Calculated properties

crystal, space group, system, functional, remark, result, measured
Pd2YSb, P6_3/mmc, -, r²SCAN, -, mean atomic volume 20.2 Å³ per atom, -
Th3P4-type La3Te4, -, "+2% uniaxial strain along [110], other dimensions held", MACE-MPA-0 (machine-learned potential), -, strain-induced change in total energy 2.614 meV/atom; uniaxial stress (tension positive) 1.213 GPa, -
VTiO4, Pmmm, -, MS0, doubtful: it includes the strain energy of another functional's geometry, configurational energy (I41md ordering taken as zero) -19.96 meV/atom, -
SnS (stannous sulfide), Pm-3m, -, r²SCAN, -, mean atomic volume 22.2 Å³ per atom, SnS (Pnma): volume 24.54 Å³/atom (diffraction)
BaAl2O4 (barium aluminum oxide), P6_322, +1.2% uniaxial strain along [0001], r²SCAN, -, strain-induced change in total energy 1.219 meV/atom; uniaxial stress (tension positive) 2.422 GPa, -
TiTaCo4Pt2, Pmm2, -, LDA, -, net magnetic moment μ 0.00 μ_B/atom, -
PdSrAs2O6, R3m, -, PBEsol, -, "orientationally averaged effective hole mass (harmonic average) 5.903 m_0; Hill shear modulus 23.31 GPa; Hill Young's modulus EH 62.63 GPa; Poisson's ratio (Voigt–Reuss–Hill average) 0.343; speed of sound (longitudinal, polycrystalline) 4.694 km/s", -
In6WO12, R-3, -0.75% biaxial strain in the (11-20) plane, PET-MAD-S 1.6 (machine-learned potential), -, strain-induced change in total energy 1.176 meV/atom; mean in-plane stress (negative in compression) -2.005 GPa, -